DFT results

compound & symmetry & case & method & remark & WF [eV] & experimental value \\
\hline
CaSr$_5$ & Pmmn & (010)-oriented surface, 12.5 Å slab & r²SCAN+rVV10 & - & 2.60 & - \\
palladium & - & (111)-oriented surface, 8.9 Å slab & r²SCAN+rVV10 & - & 5.37 & work function 5.9 eV ((111) face) \\
NbTi & - & slab model of the (110) surface, around 14 angstroms thick, outermost niobium swapped out for tantalum & LDA & - & 4.26 & - \\
elemental silver & - & (311)-oriented surface, 7.3 Å slab & mBEEF & - & 4.19 & Ag (Fm-3m): work function 4.74 eV \\
Fe$_2$Ir$_3$Zn & P4/mmm & (110)-oriented surface, 3.8 Å slab & PBEsol & - & 5.19 & - \\
As$_2$MnSc$_6$ & - & slab model of the (10-10) surface, slab thickness of about 12 Å, indexed in the ordered cell, Sc atoms nearest the surface replaced with Hf & r²SCAN & - & 3.59 & - \\
Sc6MoAs2 & P-62m & (10-10) surface, 12.6 Å film & r²SCAN & - & 2.80 & - \\
NbTe$_3$ & - & Zr replacing Nb (ZrNb) in a sheet, 1 out of 8 & r²SCAN & - & 5.00 & - \\
Po & R-3m & (10-10) surface, 8.2 Å film & HSE06 & - & 4.41 & - \\
NbW4Mo & P3m1 & (11-20) surface, 9.0 Å film & r²SCAN & - & 4.70 & - \\
AuCu$_2$ & I4/mmm & (110)-oriented surface, 8.6 Å slab & HSE06 & - & 4.79 & - \\
GePtTe & Pca2$_1$ & (100)-oriented surface, 12.5 Å slab & PBEsol & - & 4.73 & - \\
CrIr2Zn & P4/mmm & (110) surface, 5.8 Å film & PBEsol+SOC & doubtful & 5.00 & - \\
ordered W$_{0.5}$Mo$_{0.5}$Ge & - & slab model of the (11-20) surface, around 10 angstroms thick, outermost germanium swapped out for arsenic & HSE06 & - & 4.39 & - \\
germanium carbide & P-6m2 & (11-20)-oriented surface, 6.4 Å slab & r²SCAN & - & 4.78 & - \\
CHf$_2$N$_2$V & P3m1 & (11-20)-oriented surface, 7.9 Å slab & r²SCAN & - & 3.34 & - \\